* NaSrSn2O6 [Cmmm]: r2SCAN formation energy from the elements -1.98 eV atom⁻¹
* HfFe5Sn2Ge2 [Cm], (100) in-plane biaxial strain of +1%: PBE theoretical energy band gap 0.00 eV
* Bi3Sb3SeS2Te6, 2D form, biaxial strain ε_∥ = +1.6%: PBEsol E_strained − E_unstrained 3.405 meV atom⁻¹, average in-plane stress σ_2D (+ tensile, − compressive) 1.205 N/m
* Tm9Ni7Zn12In2 [Fm-3m]: PBE formation energy from the elements -0.30 eV atom⁻¹
* Ag2Cu3NiSn2 [R3m]: AM05 density of states N(E) averaged over approximately E_F ± 0.2 eV 0.349 states/eV per atom
* Si2GeO6 [C222], +2.25% biaxial strain in (001), no Poisson relaxation: PBEsol average in-plane normal stress (+ tensile, − compressive) 5.321 GPa
* TaW2 [Fmmm], -2% uniaxial strain along [100]: EAM (force field) E_strained − E_unstrained 6.003 meV atom⁻¹, uniaxial normal stress (compression negative) -5.829 GPa
* tungsten phosphide (WP) [P-6m2], under 2.5 GPa: PBEsol density of states N(E) averaged over approximately E_F ± 0.2 eV 0.371 states/eV per atom, average electron speed at the Fermi level 6.980 10⁵ m/s
* MnFe3 [Pm-3m], +1% biaxial strain in the (001) plane: MACE-MPA-0 (machine-learned potential) (remark: without LO-TO splitting) highest Γ-point phonon frequency 163 cm-1
* Co4InGe3 [R3]: MACE-MPA-0 (machine-learned potential) incompressibility 139 GPa
* TaV4CN4 [P3m1]: MACE-MPA-0 (machine-learned potential) lowest optical-branch frequency at the BZ center (negative for an imaginary mode) 67.32 cm-1
* GaZnInO4 [R3m], at the lattice parameters of GaCdInO4: PBEsol average electron effective mass 0.15 m0; vs measured: unstrained GaZnInO4 (R-3m): electron mass = 0.2 m_e (Seebeck coefficient against carrier density)
* NaAuSe [P4/nmm]: PBEsol atomic volume 20.9 Å^3/atom
* K4HgP2 [R-3m]: HSE06@PBE theoretical direct band gap 1.597 eV
* LaPt2Si [R-3m]: PBE density of states N(E) averaged over approximately E_F ± 0.2 eV 0.461 states/eV per atom, average electron speed at the Fermi level 6.157 10⁵ m/s
* TiSi4C5 [R3m]: SevenNet-l3i5 (machine-learned potential) (remark: without LO-TO splitting) highest Γ-point phonon frequency 830 cm-1
* TaAl2 [P6_222]: PET-OMat-S (machine-learned potential) lowest optical-branch frequency at the BZ center (negative for an imaginary mode) -76.64 cm-1
* MgHgS2 [P-4m2]: PET-MAD-S 1.6+D3(BJ) (machine-learned potential) lowest optical-branch frequency at the BZ center (negative for an imaginary mode) 52.12 cm-1
* HfZrSi4N6 [P3m1]: PBEsol density of states N(E) averaged over approximately E_F ± 0.4 eV 0.099 states/eV per atom
* bismuth-IV, (001) in-plane biaxial strain of -0.5%: optB88-vdW density of states N(E) averaged over approximately E_F ± 0.2 eV 0.557 states/eV per atom
* ordered Ta0.75Nb0.25Si [Pmmm]: PET-OMat-S (machine-learned potential) lowest optical-branch frequency at the BZ center (negative for an imaginary mode) -84.29 cm-1
* TiNiSi [F-43m]: PET-OMat-S (machine-learned potential) atomic volume 14.5 Å^3/atom; vs measured: TiNiSi (Pnma): volume = 13.19 Å³/atom (diffraction)
* ordered Zr0.75Hf0.25O2 [Amm2]: MACE-MPA-0+D3(BJ) (machine-learned potential) atomic volume 11.4 Å^3/atom
* NbW2Mo [P4mm]: PET-OMat-S (machine-learned potential) (remark: without LO-TO splitting) highest Γ-point phonon frequency 251 cm-1